Computed values

| compound | space group | method | result | experiment |
|---|---|---|---|---|
| KNa2Sb | Fm-3m | HSE06 | calculated Eg (direct) 1.41 eV | band gap 1.0 eV (cubic, p-type photocathode) |
| lutetium chromite (LuCrO3) | Pnma | PBE | calculated VBM–CBM gap 1.5 eV | - |
| Cs3Ca2MgBi3 | Cmme | r²SCAN+rVV10 | formation enthalpy -0.8 eV atom⁻¹ | - |
| alumina trihydrate (Al(OH)3) | R3c | r²SCAN+rVV10 | Debye velocity vD 3.12 km s⁻¹; highest acoustic velocity v_max over all propagation directions 9.11 km s⁻¹; speed of the slowest acoustic mode in its slowest direction 1.18 km s⁻¹; polycrystalline acoustic impedance 19.4 MRayl; κ_min (Cahill, 300 K) 1.62 W m-1 K-1 | - |
| Tl2GeS3 | P-1 | HSEsol | volume 26 Å³/atom | - |
| palladium diselenide (PdSe2) | Pa-3 | a Pourbaix diagram (r²SCAN, with tabulated energies of ions and oxides) | atomic fraction lost to dissolution or gas evolution at pH 1 and 0.8 V (excluding O and H) 67 %; Pilling–Bedworth ratio for the O-containing solids formed at pH 1 and 0.8 V 0.4; thermodynamic driving force for aqueous decomposition at pH 1 and a potential of 0.8 V 0.21 eV atom⁻¹ | - |
| AgPbSeF | Cmme | r²SCAN+rVV10 | formation enthalpy -1.2 eV atom⁻¹ | - |
| thallous bromide (TlBr) | I41/a | r²SCAN+rVV10 | ρ 7.32 g cm⁻³; formation energy with respect to competing phases 39 meV/atom; energy of cohesion 2.83 eV atom⁻¹ | TlBr (Pm-3m): cohesive energy 2.4 eV per atom; TlBr (cubic, Pm-3m): density 7.5 g/cm³ |
| silver tantalate (AgTaO3) | Cmcm | r²SCAN+rVV10 | net magnetic moment μ 0.0 Bohr magnetons per atom | - |
| Hg3AsSe4I | P63mc | HSE06+D3 | volume 27 Å³/atom | - |
| RbMg2IO6 | P-31m | PBE | volume 18 Å³/atom | - |
| vanadium tetrachloride (VCl4) | P2/c | r²SCAN+rVV10 | calculated Eg (direct) 0.09 eV | - |
| KAgO | I4/mmm | HSE06 | calculated VBM–CBM gap 2.9 eV | - |
| Na2GeN2 | P-4m2 | HSEsol | calculated Eg (direct) 1.84 eV; ρ 4.21 g cm⁻³; formation energy with respect to competing phases 255 meV/atom | - |
| Ca2TiSiO6 | I4/m | HSE06 | calculated VBM–CBM gap 4.3 eV | - |
| KCoMn2O6 | Cmcm | r²SCAN+U | ρ 3.77 g cm⁻³ | - |
| GdFeB2 | Pnma | r2SCAN | volume 12 Å³/atom | - |
| CeRu2P2 | I4/mmm | r2SCAN | shear modulus μ 102 GPa; Young's modulus 246 GPa | - |
| MnB2O4 | P21 | r²SCANh | Eg (r2SCANh) 4.66 eV; difference between the direct and fundamental band gaps (r2SCANh) 0.00 eV | - |
| Cu2CoMnS4 | I-42m | r2SCAN | net magnetic moment μ 0.0 Bohr magnetons per atom | - |
| CsInF3 | Fm-3m | r2SCAN | net magnetic moment μ 0.0 Bohr magnetons per atom | - |
| (NO2)VF6 | Cmmm | r²SCAN+rVV10 | ρ 2.93 g cm⁻³; formation energy with respect to competing phases -64 meV/atom; energy of cohesion 4.12 eV atom⁻¹ | - |
| LuAgSe2 | P-3m1 | r²SCAN+rVV10 | formation enthalpy -1.4 eV atom⁻¹ | - |
| Tl2SbF5 | Cm | PBE0 | volume 20 Å³/atom | - |
| LuAc2ScO6 | P21/c | HSE06 | formation enthalpy -3.6 eV atom⁻¹ | - |
| NbVF6 | R-3 | r²SCAN+rVV10 | ρ 4.02 g cm⁻³; formation energy with respect to competing phases 14 meV/atom; energy of cohesion 5.34 eV atom⁻¹ | - |
| Y4Ge2BrCl3 | Pmm2 | HSEsol | calculated VBM–CBM gap 0.0 eV | - |
| Na2ThTeO6 | P21 | HSE06 | calculated Eg (direct) 4.90 eV | - |
| Ni2Sn | Fd-3m | r2SCAN | volume 14 Å³/atom | - |
| Be3MnN4 | Pmn21 | PBE | maximum atomic magnetic moment μ_max 0.86 μ_B; saturation magnetization 0.18 T; absolute DOS spin polarization at EF 100 %; min(E_non-FM) − EFM 27.1 meV per magnetic atom | - |
| Pt2Te3 | Pmmn | optB86b-vdW | formation enthalpy -0.1 eV atom⁻¹ | - |
| ScGa | I41/amd | PBE | net magnetic moment μ 0.0 Bohr magnetons per atom | - |